Simulation summary

Task: estimate the HSE06 result for CdZn7O8 (space group P3m1) (-2% (11-20) biaxial strain).
Answer: lattice parameter along the a axis 3.261 Å, c lattice constant 20.97 Å, crystallographic density D_x 5.877 g/cm3, average distance from each atom to its closest neighbor 1.981 Å, distance from zinc to the closest atom in its first coordination shell 1.959 Å and longest Zn bond length in the first coordination shell 1.991 Å

In the lab, unstrained GaSe (P63/mmc) shows a volume of 24.13 Å³/atom (diffraction).
Task: estimate the r2SCAN+D3(BJ) result for 3R-gallium(II) selenide (+1.5% strain applied along the [11-20] axis).
Answer: volume per atom 24.7 A^3/atom